With PBEsol, we obtain for Cd$_4$S$_3$Te [No. 8] a mean atomic volume of 26.7 A^3/atom.
As measured, FeSe2 (Pnnm) has a volume of 16.58 Å³/atom (diffraction). Calculations on orthorhombic FeSe$_2$ with r2SCAN yield a mean atomic volume of 16.4 A^3/atom.
Calculations on TiHfCN [No. 123] (+2% biaxial strain in the (001) plane) with PBEsol yield a mean atomic volume of 11.1 A^3/atom.
With PBEsol, we obtain for AuGaAl [No. 216] (+4.5% biaxial strain in the (001) plane) a mean atomic volume of 18.7 A^3/atom.
In the lab, Cu2O (Pn-3m) shows a volume of 12.96 Å³/atom (diffraction). With MACE-MPA-0 (machine-learned potential), we obtain for Cu2O [Pn-3m] a mean atomic volume of 13.2 A^3/atom.
Calculations on NbMoN$_2$ [No. 187] (at 5 GPa) with MACE-MPA-0 (machine-learned potential) yield a mean atomic volume of 10.3 A^3/atom.
Calculations on Fe$_2$Ni$_3$ [No. 164] (-1.5% biaxial strain in the (0001) plane) with PBE yield a mean atomic volume of 11.0 A^3/atom.
Calculations on CdSn$_2$ZnO$_4$ [No. 99] (at 3 GPa) with PBE+D3(BJ) yield a mean atomic volume of 15.0 A^3/atom.
Calculations on Ga$_3$PSb$_2$ [No. 44] (-2.4% biaxial strain in the (010) plane) with r²SCAN+rVV10 yield a mean atomic volume of 24.6 A^3/atom.
Calculations on NaAuBr2 [R-3m] with PBEsol yield a mean atomic volume of 24.4 A^3/atom.
With PBEsol, we obtain for Ba$_2$BiNbO$_6$ [No. 87] a mean atomic volume of 15.5 A^3/atom.
Experiment gives TiO2 (P42/mnm) a volume of 10.41 Å³/atom (diffraction). With SevenNet-l3i5 (machine-learned potential), we obtain for TiO$_2$ [No. 154] a mean atomic volume of 20.2 A^3/atom.
With PBEsol, we obtain for In$_3$Ga$_3$P$_4$Sb$_2$ [No. 156] a mean atomic volume of 25.5 A^3/atom.
With PBEsol, we obtain for NiHgAl$_4$ [No. 166] (-1% biaxial strain in the (0001) plane) a mean atomic volume of 17.2 A^3/atom.
With vdW-DF, we obtain for PtOS [No. 156] a mean atomic volume of 15.7 A^3/atom.
Calculations on InGaN2 [P3m1] with MACE-MPA-0 (machine-learned potential) yield a mean atomic volume of 13.8 A^3/atom.